Calculated properties

Sr2CeO4 (Pbam), (101) surface by DFT (r2SCAN) -> E_surf 0.94 J/m^2
wolframite-type GaTaO4 (P2/c) by r2SCAN+U -> calculated smallest direct gap 4.28 eV, calculated SOC-corrected band gap 4.08 eV [measured: band gap = 4.61 eV (powder, diffuse reflectance)]